First-principles data

1. Ag2AuVSe4 in P-42m: hybrid DFT (HSE06) average electron effective mass 1.51 m_0
2. HfTeSe4 in P2/m: rVV10 E_f -0.61 eV/atom
3. SrTa3O6 in R3m, Sr-site Ba (BaSr), 1 out of 5: DFT (PBEsol) substitutional energy 0.08 eV
4. TiNb2C2 in C2/c: PET-MAD-S 1.6 (machine-learned potential) softest optical mode frequency at q = 0 (negative if unstable) -81.93 cm^-1
5. SrPtGe in P213: hybrid DFT (HSE06) (remark: doubtful: it includes the strain energy of another functional's geometry) E_f -0.98 eV/atom
6. HfZrCSi, (110) film, about 12 Å thick (on the ordered crystal's own axes), with Al for the outermost Si: DFT (PBEsol) average nearest-neighbor distance 2.413 angstrom, distance between the outermost atomic planes 11.87 angstrom, nearest-neighbor distance between a substituted site and the rest of the film 2.670 angstrom
7. CaLaPt2Ni6B2 in P6/mmm, neutral B vacancy, 36-atom cell, from the pure elements: DFT (PBEsol) E_f 2.21 eV
8. Cu2CdGeS4 (copper cadmium germanium sulfide) in I-42m: SCAN+rVV10 hole effective mass (harmonic mean over directions) 0.325 m_0, median photon energy of the optical transitions 4.645 eV
9. GdRuSi in P4/nmm, (100)-oriented surface, t_film = 4.2 Å: v2-sregTM DOS within ~0.2 eV of E_F 1.046 states/eV per atom, spin polarization near the Fermi level 0.76 %, maximum spin magnetic moment on a single atom 6.851 μB
10. hexagonal GdPdAl, (10-10)-oriented surface, t_film = 6.2 Å: hybrid DFT (HSE06) total magnetic moment per atom 2.42 Bohr magnetons per atom
11. CaY2ZrP4 in P2/m: DFT (r2SCAN) DOS within ~0.4 eV of E_F 0.135 states/eV per atom
12. NaTl2CrCl6 in P-3m1: r²SCAN+rVV10 V/N 26.6 Å³ per atom
13. CsGeO6I in P312, neutral F interstitial, 27-atom cell: r²SCAN+D3(BJ)-ATM total spin moment m_s of the cell 1 μB, maximum spin magnetic moment on a single atom 0.607 μB
14. Cu3Sn in I4/mmm: DFT (r2SCAN) a 3.856 angstrom, unit-cell parameter c 7.526 angstrom
15. Pb3O4 (lead(II,IV) oxide) in P42/mbc: hybrid DFT (HSE06) E_f -0.97 eV/atom; vs experimental value: formation enthalpy -718.6 kJ/mol (298 K, Kubaschewski thermochemical tables)
16. NbPt2 in Immm, Nb-site Pb (PbNb), 1 out of 9: DFT (r2SCAN) substitutional energy 3.17 eV